formula & space group & system & lab value & functional & V/N [Å³ per atom] \\
\hline
NiPd$_3$Au$_2$Sn$_8$ & Pm & - & - & PET-OMat-S (machine-learned potential) & 22.1 \\
Mg$_3$HgZn$_4$Se$_8$ & P3m1 & -2% biaxial strain in the (0001) plane & - & DFT (PBEsol) & 24.0 \\
AuSbSn & R-3m & - & - & BEEF-vdW & 28.3 \\
Cu2HgTiS4 & I-42m & +2.25% uniaxial strain along [100] & - & DFT (PBEsol) & 19.7 \\
Sc$_2$ZnSb$_4$ & P$\bar{4}$m2 & - & - & r2SCAN meta-GGA & 24.4 \\
KAuPSe$_3$ & C2/m & +1.2% uniaxial strain along [100] & - & DFT (PBEsol) & 26.4 \\
ScICl & P1 & +0.75% biaxial strain in the (001) plane & - & rev-vdW-DF2 & 28.7 \\
ZrVMoGa4 & I-4m2 & - & - & DFT (PBEsol) & 15.4 \\
Cr4Mo3 & C2/m & - & - & r2SCAN meta-GGA & 13.3 \\
Ta$_6$MoW$_4$Cu & Imm2 & - & - & HSE06 hybrid DFT & 16.5 \\
W$_3$MoSi$_8$ & Cmmm & - & - & PET-MAD-S 1.6 (machine-learned potential) & 13.3 \\
NiSi$_2$ & Fm$\bar{3}$m & -1.5% biaxial strain in the (001) plane & unstrained NiSi2 (Fm-3m): volume = 13.17 Å³/atom (diffraction) & DFT (PBEsol) & 12.9 \\
CSi5 & C222 & - & - & DFT (PBEsol) & 16.3 \\
Hg$_5$S$_3$Se$_2$ & Cm & +2.4% uniaxial strain along [010] & - & vdW-DF-C09 & 27.6 \\
RuGe$_2$ & I4/mcm & - & - & r2SCAN meta-GGA & 15.5 \\
In$_2$SeS & P$\bar{6}$m2 & +1% biaxial strain in the (0001) plane & - & r2SCAN+D3(BJ) & 28.4 \\
Nb2MoCu & P4/mmm & - & - & PET-MAD-S 1.6 (machine-learned potential) & 15.9 \\
C$_2$H$_9$N$_4$O$_4$As & Cc & - & - & HSE06+D3 & 9.2 \\
Cu$_8$Ga & I4/mmm & - & - & r2SCAN meta-GGA & 11.8 \\
FePd$_6$Ni$_2$ & Fmmm & -1.2% biaxial strain in the (001) plane & - & EAM (force field) & 13.6 \\
O'3-NaNiO2 & C2/m & -1.5% biaxial strain in the (001) plane & unstrained NaNiO2 (C2/m): volume = 9.98 Å³/atom (diffraction) & MACE-MPA-0 (machine-learned potential) & 10.1 \\
Sr$_4$Ga$_6$O$_{12}$S & I$\bar{4}$3m & +1.5% biaxial strain in the (001) plane & - & PET-OMat-S (machine-learned potential) & 19.3 \\
Cd$_2$Ta$_2$O$_7$ & C2/m & - & Cd2Ta2O7 (Fd-3m): volume = 12.71 Å³/atom (diffraction) & HSE06 hybrid DFT & 15.7 \\
NiCuAl & Imma & at 1.5 GPa & - & MACE-MPA-0 (machine-learned potential) & 12.6 \\
Mg$_3$WN$_4$ & C2/m & +0.5% biaxial strain in the (001) plane & - & HSE06 hybrid DFT & 12.1 \\
CBrAs & R3m & - & - & r2SCAN+rVV10 & 29.1 \\
C$_4$Cl$_3$CoO$_4$Si & R3 & - & - & rVV10 & 18.7 \\
Mg$_7$S$_5$SeTe & R3m & - & - & r2SCAN meta-GGA & 19.1 \\
ZnY2Pd3 & P4/mmm & +2% biaxial strain in the (001) plane & - & PET-OMat-S (machine-learned potential) & 19.6 \\
Cd4AgAl3 & P4/mmm & - & - & AM05 & 18.5 \\
Mg4S2SeTe & P-4m2 & - & - & PET-OMAD-S (machine-learned potential) & 25.8 \\
Co$_2$PtTiSi$_2$ & P$\bar{4}$m2 & - & - & rSCAN & 14.2 \\